{"compound": "β-MoB", "space_group": "Cmcm, no. 63", "method": "PBEsol", "mean atomic volume [A^3/atom]": 10.2, "expt.": "MoB (I41/amd): volume 10.23 Å³/atom (diffraction)"}
{"compound": "ordered Sn0.25Si0.25Ge0.5", "space_group": "I-42d, no. 122", "method": "PET-OMat-S (machine-learned potential)", "mean atomic volume [A^3/atom]": 25.5}
{"compound": "zinc blende AlP", "method": "revPBE", "mean atomic volume [A^3/atom]": 21.2}
{"compound": "ordered Si0.5Sn0.375Ge0.125", "space_group": "P-43m, no. 215", "method": "PET-OMat-S (machine-learned potential)", "mean atomic volume [A^3/atom]": 26.4}
{"compound": "ordered Ga0.5Al0.5N", "space_group": "Pmn2_1, no. 31", "method": "PBE", "mean atomic volume [A^3/atom]": 11.2}
{"compound": "wurtzite ZnSe", "method": "PBEsol", "mean atomic volume [A^3/atom]": 22.3, "expt.": "volume 22.39 Å³/atom (diffraction)"}
{"compound": "PtGa4", "space_group": "Ccce, no. 68", "method": "PBEsol", "mean atomic volume [A^3/atom]": 17.5}
{"compound": "Sr5P3O12", "space_group": "P-1, no. 2", "method": "PBE", "mean atomic volume [A^3/atom]": 12.6}
{"compound": "Mg4Ni3", "space_group": "C2/m, no. 12", "method": "MACE-MPA-0 (machine-learned potential)", "mean atomic volume [A^3/atom]": 16.3}
{"compound": "FeB-type TiSi", "method": "r2SCAN", "mean atomic volume [A^3/atom]": 14.8}
{"compound": "FeNiB2", "space_group": "Pmn2_1, no. 31", "method": "PBE", "mean atomic volume [A^3/atom]": 7.9}
{"compound": "dhcp Co", "space_group": "P63/mmc", "method": "EAM (force field)", "mean atomic volume [A^3/atom]": 11.2, "expt.": "Co (Fm-3m): volume 11.13 Å³/atom (diffraction)"}
{"compound": "ZnCd2F2Br4", "space_group": "I4/mmm, no. 139", "method": "PBEsol", "mean atomic volume [A^3/atom]": 29.3}
{"compound": "ordered Sn0.5Si0.5O2", "space_group": "P-42_1m, no. 113", "method": "PBEsol", "mean atomic volume [A^3/atom]": 9.9}
{"compound": "NiZnAl4", "space_group": "I422", "method": "PET-OMat-S (machine-learned potential)", "mean atomic volume [A^3/atom]": 15.0}
{"compound": "ReO3", "space_group": "R-3m", "method": "LDA", "remark": "doubtful", "mean atomic volume [A^3/atom]": 13.2, "expt.": "ReO3 (Pm-3m): volume 13.02 Å³/atom (diffraction)"}